compound & symmetry & system & theory & remark & result & measured \\
\hline
Ag1 Sn1 Te3 Y1 & P2$_1$/m & neutral tellurium-site vacancy (VTe) (next to 2 Sn and 3 Y), periodic cell with 24 atoms & SOGGA11 & - & calculated widest gap near the Fermi level 0.402 eV; calculated gap between filled and empty levels 0.402 eV & - \\
O1 Se1 Te1 & P2$_1$/m & neutral tellurium-site vacancy (VTe), periodic cell with 24 atoms & DFT (LDA) & - & calculated widest gap near the Fermi level 0.755 eV; calculated gap between filled and empty levels 0.755 eV & - \\
K3CuC4N4 & R3c & B substituting for C (2-fold site), 1 in 8 & DFT-HSE06 & - & calculated widest gap near the Fermi level 3.425 eV; calculated gap between filled and empty levels 2.010 eV; net spin moment of the cell 1 μB; largest spin moment on one atom 0.229 μB & - \\
Cs1 Rh1 Se2 & R3m & neutral interstitial copper atom (Cu$_{\mathrm{i}}$), periodic cell with 28 atoms & DFT-r2SCAN & - & calculated widest gap near the Fermi level 0.747 eV; calculated gap between filled and empty levels 0.084 eV & - \\
ordered Cd$_{0.25}$Hg$_{0.125}$Zn$_{0.625}$S & P1 & neutral zinc-site vacancy (VZn) (site 4 of 5), periodic cell with 32 atoms & DFT-HSE06 & - & calculated widest gap near the Fermi level 2.405 eV; calculated gap between filled and empty levels 0.000 eV & - \\
F1 Ga1 S1 & - & neutral sulfur-site vacancy (VS) in a sheet, periodic cell with 48 atoms & HSE12s & - & calculated widest gap near the Fermi level 2.932 eV; calculated gap between filled and empty levels 2.932 eV & - \\
Mg1 Pb2 S4 Sn1 & P-1 & bismuth-on-magnesium substitution (BiMg), site fraction 1/4 & DFT-r2SCAN & - & calculated widest gap near the Fermi level 0.584 eV; calculated gap between filled and empty levels 0.000 eV & - \\
ordered Ga$_{0.375}$Al$_{0.625}$P$_{0.125}$As$_{0.875}$ & Pm & neutral aluminum-site vacancy (VAl) (site 2 of 5), periodic cell with 32 atoms & DFT-HSE06 & - & calculated widest gap near the Fermi level 1.744 eV; calculated gap between filled and empty levels 0.000 eV & - \\
Hf3ZrS4Se4 & P2/m & - & r²SCAN+D3(BJ) & - & calculated widest gap near the Fermi level 0.769 eV; calculated gap between filled and empty levels 0.769 eV & - \\
K2CuP & Cmcm & Ni substituting for Cu, 1 in 8 & WC & doubtful & calculated widest gap near the Fermi level 0.676 eV & - \\
Cu3 Nb1 S3 Se1 & R3m & - & rev-vdW-DF2 & - & calculated widest gap near the Fermi level 1.551 eV; calculated gap between filled and empty levels 1.551 eV & - \\
Ag3 As1 S4 & Pmn2$_1$ & iridium-on-arsenic substitution (IrAs), site fraction 1/4 & BEEF-vdW & - & calculated widest gap near the Fermi level 0.302 eV; calculated gap between filled and empty levels 0.302 eV & - \\
KH3Cu2S2O10 & C2/m & neutral O vacancy (site 4 of 4), 36-atom cell & HISS & doubtful & calculated widest gap near the Fermi level 3.679 eV & - \\
Rb1 S2 Sb1 & P-1 & chlorine-on-sulfur substitution (ClS) (site 1 of 4), site fraction 1/16 & r²SCAN50 & - & calculated widest gap near the Fermi level 3.847 eV; calculated gap between filled and empty levels 3.847 eV; net spin moment of the cell 1 μB; largest spin moment on one atom 0.289 μB & - \\
As2 Se3 & C2/m & scandium-on-arsenic substitution (ScAs) (6-fold site), site fraction 1/12 & HSE06+D3(BJ) & - & calculated widest gap near the Fermi level 1.281 eV; calculated gap between filled and empty levels 1.281 eV & undoped As2 Se3 (amorphous): optical gap = 1.8 eV (300 K, optical absorption) \\
Ag2 Bi2 O2 S1 Se1 & P4mm & antimony-on-bismuth substitution (SbBi) (site 2 of 2), site fraction 1/8 & rVV10 & - & calculated widest gap near the Fermi level 0.409 eV; calculated gap between filled and empty levels 0.409 eV & - \\
In3Al4P6As & Cm & B substituting for Al (site 3 of 4), 1 in 12 & DFT-HSE06 & - & calculated widest gap near the Fermi level 2.042 eV; calculated gap between filled and empty levels 2.042 eV & - \\
ordered Cd$_{0.25}$Zn$_{0.75}$Te & R3m & aluminum-on-cadmium substitution (AlCd), site fraction 1/4 & DFT-HSE06 & - & calculated widest gap near the Fermi level 1.818 eV; calculated gap between filled and empty levels 0.000 eV & - \\
NaAu3TiTe4 & P-43m & Se substituting for Te, 1 in 16 & DD-RSH-CAM & - & calculated widest gap near the Fermi level 1.567 eV; calculated gap between filled and empty levels 1.567 eV & - \\
LiCdBO3 & P-6 & neutral Cd vacancy, 36-atom cell & DFT-HSE06 & doubtful: a hybrid seldom loses a moment, so this one has probably kept a false state from its start & calculated widest gap near the Fermi level 3.106 eV; calculated gap between filled and empty levels 0.480 eV; net spin moment of the cell 0.000 μB; largest spin moment on one atom 0.517 μB & - \\
ordered Sc$_{0.25}$In$_{0.5}$Ga$_{0.25}$N & Cm & magnesium-on-scandium substitution (MgSc), site fraction 1/4 & DFT-HSE06 & - & calculated widest gap near the Fermi level 2.175 eV; calculated gap between filled and empty levels 0.000 eV & - \\
Cu2 Hg1 S2 Se2 Sn1 & C2 & neutral mercury-site vacancy (VHg), periodic cell with 32 atoms & DFT-HSE06 & - & calculated widest gap near the Fermi level 0.711 eV; calculated gap between filled and empty levels 0.000 eV & - \\
Ga1 In2 Sb3 & P2$_1$ & neutral indium-site vacancy (VIn) (site 2 of 2), periodic cell with 24 atoms & DFT-HSE06 & - & calculated widest gap near the Fermi level 0.273 eV; calculated gap between filled and empty levels 0.000 eV & - \\
Ag2 Se1 Sn1 Te2 & Cm & cadmium-on-silver substitution (CdAg), site fraction 1/12 & DFT-HSE06 & - & calculated widest gap near the Fermi level 0.334 eV; calculated gap between filled and empty levels 0.000 eV & - \\
Cl1 Lu1 O3 Se1 & Pnma & nitrogen-on-oxygen substitution (NO) (2-fold site), site fraction 1/12 & DFT-HSE06 & - & calculated widest gap near the Fermi level 2.965 eV; calculated gap between filled and empty levels 2.501 eV; net spin moment of the cell 1 μB; largest spin moment on one atom 0.573 μB & - \\
F3 O3 V2 & P1 & tungsten-on-vanadium substitution (W$_{\mathrm{V}}$) (site 1 of 4), site fraction 1/12 & DFT-PBEsol & - & calculated widest gap near the Fermi level 1.242 eV; calculated gap between filled and empty levels 0.137 eV & - \\
ordered CsCl$_{0.75}$Br$_{0.25}$ & Cmmm & selenium-on-chlorine substitution (SeCl) (site 2 of 2), site fraction 1/12 & WC & - & calculated widest gap near the Fermi level 3.352 eV; calculated gap between filled and empty levels 0.065 eV & - \\
reidite (ZrSiO$_4$) & I4$_1$/a & carbon-on-silicon substitution (CSi), site fraction 1/4 & B1WC & - & calculated widest gap near the Fermi level 5.298 eV; calculated gap between filled and empty levels 5.298 eV & undoped ZrSiO4 (phase not stated): band gap = 6.5 eV \\
ordered W$_{0.5}$Mo$_{0.5}$S$_{0.5}$Se$_{1.5}$ & P-6m2 & - & optB88-vdW & - & calculated widest gap near the Fermi level 0.562 eV; calculated gap between filled and empty levels 0.562 eV & - \\
ilmenite-type MgGeO$_3$ & - & manganese-on-magnesium substitution (MnMg), site fraction 1/8 & r²SCAN0 & - & calculated widest gap near the Fermi level 5.186 eV; calculated gap between filled and empty levels 5.186 eV; net spin moment of the cell 5 μB; largest spin moment on one atom 4.591 μB & undoped MgGeO3 (Pbca): optical gap = 5.68 eV (polycrystal, 295 K, diffuse reflectance) \\
Bi1 I6 In2 Na1 & R3 & neutral indium-site vacancy (VIn) (site 1 of 2), periodic cell with 30 atoms & DFT-HSE06 & - & calculated widest gap near the Fermi level 1.215 eV; calculated gap between filled and empty levels 0.897 eV; net spin moment of the cell 1 μB; largest spin moment on one atom 0.348 μB & - \\
F6 Fr2 K1 Ni1 & I4/mmm & neutral interstitial nickel (Ni$_{\mathrm{i}}$), periodic cell with 30 atoms & EV93 & doubtful: the moment doesn't fit the electron count, so bands are partly filled on this k-mesh & calculated widest gap near the Fermi level 1.369 eV; calculated gap between filled and empty levels 0.000 eV & - \\